| compound | space group | theory | result | lab value |
|---|---|---|---|---|
| tetragonal Co₄Zn₈Zr | I4/mmm | r²SCAN with spin–orbit coupling | magnetic anisotropy constant 0.51 MJ/m³; magnetic anisotropy energy 0.14 meV per magnetic atom; magnetic anisotropy field 3.2 T; magnetic hardness parameter 1.98; bound on the energy product 33 kJ/m³ | - |
| Co8Cu | I4/mmm | r²SCAN with spin–orbit coupling | magnetic anisotropy constant 0.089 MJ/m³; magnetic anisotropy energy 0.0068 meV per magnetic atom; magnetic anisotropy field 0.13 T; magnetic hardness parameter 0.19; bound on the energy product 165 kJ/m³ | - |
| tetragonal In₄Ni₁₅V | P4/mmm | r²SCAN with spin–orbit coupling | magnetic anisotropy constant 0.057 MJ/m³; magnetic anisotropy energy 0.011 meV per magnetic atom | - |
| tetragonal CoPt₆Ti | P4/mmm | r²SCAN with spin–orbit coupling | magnetic anisotropy constant -0.31 MJ/m³; magnetic anisotropy energy -0.23 meV per magnetic atom | - |
| trigonal BrEu₂H₃ | P3̄m1 | r²SCAN with spin–orbit coupling | magnetic anisotropy constant -2.61 MJ/m³; magnetic anisotropy energy -0.82 meV per magnetic atom | - |
| tetragonal CoIr₂Rh₉ | P4/mmm | r²SCAN with spin–orbit coupling | magnetic anisotropy constant 1.15 MJ/m³; magnetic anisotropy energy 1.2 meV per magnetic atom | - |
| Zr6MnAs2 | P-62m | r²SCAN with spin–orbit coupling | magnetic anisotropy constant 0.13 MJ/m³; magnetic anisotropy energy 0.14 meV per magnetic atom | - |
| VPd3Pt4 | C2/m | r²SCAN with spin–orbit coupling | magnetic anisotropy constant 0.19 MJ/m³; magnetic anisotropy energy 0.14 meV per magnetic atom | - |
| tetragonal Ir₃MgV₂ | P4/mmm | r²SCAN with spin–orbit coupling | magnetic anisotropy constant 1.55 MJ/m³; magnetic anisotropy energy 0.41 meV per magnetic atom | - |
| orthorhombic Fe₅Pt₆W | Cmmm | r²SCAN with spin–orbit coupling | magnetic anisotropy constant 0.13 MJ/m³; magnetic anisotropy energy 0.028 meV per magnetic atom | - |
| trigonal MnF₃ (manganese(III) fluoride) | P321 | r²SCAN with spin–orbit coupling | magnetic anisotropy constant -0.0084 MJ/m³; magnetic anisotropy energy -0.0025 meV per magnetic atom | - |
| Mn2CrAl | P4/mmm | r²SCAN with spin–orbit coupling | magnetic anisotropy constant 0.075 MJ/m³; magnetic anisotropy energy 0.0089 meV per magnetic atom; magnetic anisotropy field 0.22 T; magnetic hardness parameter 0.36; bound on the energy product 110 kJ/m³ | - |
| tetragonal B₂Mn₅Ti₂V | P4/mbm | r²SCAN with spin–orbit coupling | magnetic anisotropy constant 0.34 MJ/m³; magnetic anisotropy energy 0.040 meV per magnetic atom; magnetic anisotropy field 1.2 T; magnetic hardness parameter 0.95; bound on the energy product 93 kJ/m³ | - |
| tetragonal CrFr₄Te₄ | I4̄2m | r²SCAN with spin–orbit coupling | magnetic anisotropy constant 0.062 MJ/m³; magnetic anisotropy energy 0.17 meV per magnetic atom | - |
| CoCuSb2 | P-3m1 | r²SCAN with spin–orbit coupling | magnetic anisotropy constant -0.10 MJ/m³; magnetic anisotropy energy -0.046 meV per magnetic atom | - |
| hexagonal Se₄Ti₃ | P6₃/m | r²SCAN with spin–orbit coupling | magnetic anisotropy constant 0.0053 MJ/m³; magnetic anisotropy energy 0.0025 meV per magnetic atom | - |
| orthorhombic B₄CeCr | Pbam | r²SCAN with spin–orbit coupling | magnetic anisotropy constant 0.10 MJ/m³; magnetic anisotropy energy 0.040 meV per magnetic atom | - |
| triclinic CrFe₂Ni₂ | P1̄ | r²SCAN with spin–orbit coupling | magnetic anisotropy constant 0.30 MJ/m³; magnetic anisotropy energy 0.028 meV per magnetic atom; magnetic anisotropy field 1.0 T; magnetic hardness parameter 0.85; bound on the energy product 105 kJ/m³ | - |
| rhombohedral Fe₈Ti₃V | R3m | r²SCAN with spin–orbit coupling | magnetic anisotropy constant 0.20 MJ/m³; magnetic anisotropy energy 0.022 meV per magnetic atom; magnetic anisotropy field 0.53 T; magnetic hardness parameter 0.53; bound on the energy product 173 kJ/m³ | - |
| TaCrSi | Pnma | r²SCAN with spin–orbit coupling | magnetic anisotropy constant 1.62 MJ/m³; magnetic anisotropy energy 0.44 meV per magnetic atom | - |
| tetragonal Ga₂Ni₃V | P4/mmm | r²SCAN with spin–orbit coupling | magnetic anisotropy constant -0.095 MJ/m³; magnetic anisotropy energy -0.043 meV per magnetic atom | - |
| orthorhombic Cu₂NiS₃ | Imm2 | r²SCAN with spin–orbit coupling | magnetic anisotropy constant 0.14 MJ/m³; magnetic anisotropy energy 0.091 meV per magnetic atom | - |
| rhombohedral C₂CrNaO₆ | R3̄ | r²SCAN with spin–orbit coupling | magnetic anisotropy constant -0.0089 MJ/m³; magnetic anisotropy energy -0.0056 meV per magnetic atom | - |
| tetragonal Br₅Cs₂ITc | I4mm | r²SCAN with spin–orbit coupling | magnetic anisotropy constant -0.50 MJ/m³; magnetic anisotropy energy -0.98 meV per magnetic atom | - |
| Sc6Fe2Co | Immm | r²SCAN with spin–orbit coupling | magnetic anisotropy constant 0.11 MJ/m³; magnetic anisotropy energy 0.040 meV per magnetic atom; magnetic anisotropy field 1.2 T; magnetic hardness parameter 1.63; bound on the energy product 10 kJ/m³ | - |
| monoclinic Cl₄MnNaTl | P2₁/m | r²SCAN with spin–orbit coupling | magnetic anisotropy constant 0.015 MJ/m³ | - |
| tetragonal Ba₂F₂MnSe₂ | P4̄m2 | r²SCAN with spin–orbit coupling | magnetic anisotropy constant 0.031 MJ/m³; magnetic anisotropy energy 0.032 meV per magnetic atom | - |
| orthorhombic CCoTi₃ | Cmcm | r²SCAN with spin–orbit coupling | magnetic anisotropy constant 0.028 MJ/m³; magnetic anisotropy energy 0.011 meV per magnetic atom | - |
| FeB | I41/amd | r²SCAN with spin–orbit coupling | magnetic anisotropy constant 0.29 MJ/m³; magnetic anisotropy energy 0.030 meV per magnetic atom; magnetic anisotropy field 0.48 T; magnetic hardness parameter 0.40; bound on the energy product 403 kJ/m³ | FeB (Pnma): magnetic anisotropy constant 0.4 MJ/m³ (an effective constant for the orthorhombic crystal, at room temperature) |
| tetragonal Mg₂MnPd₆ | P4₂/mnm | r²SCAN with spin–orbit coupling | magnetic anisotropy constant 0.055 MJ/m³; magnetic anisotropy energy 0.047 meV per magnetic atom; magnetic anisotropy field 0.36 T; magnetic hardness parameter 0.68; bound on the energy product 29 kJ/m³ | - |
| rhombohedral Mn₃Mo₃Si₂ | R32 | r²SCAN with spin–orbit coupling | magnetic anisotropy constant 0.17 MJ/m³; magnetic anisotropy energy 0.037 meV per magnetic atom | - |
| hexagonal Ge₂Mn₃Sc | P6₃/mmc | r²SCAN with spin–orbit coupling | magnetic anisotropy constant 0.50 MJ/m³; magnetic anisotropy energy 0.10 meV per magnetic atom; magnetic anisotropy field 3.8 T; magnetic hardness parameter 2.39; bound on the energy product 22 kJ/m³ | - |